zinc-blende CdS in F-43m
functional: revPBE+D3
remark: without LO-TO splitting
highest Γ-point phonon frequency: 250 1/cm
observed: CdS (F-43m): highest zone-centre phonon = 246 cm⁻¹ (film, 4.1 nm, 100 K, in situ resonant Raman)

trigonal HfVS<sub>4</sub> in P-3m1, trigonal
functional: LDA (VWN)
magnetization M: 0.16 μ_B/atom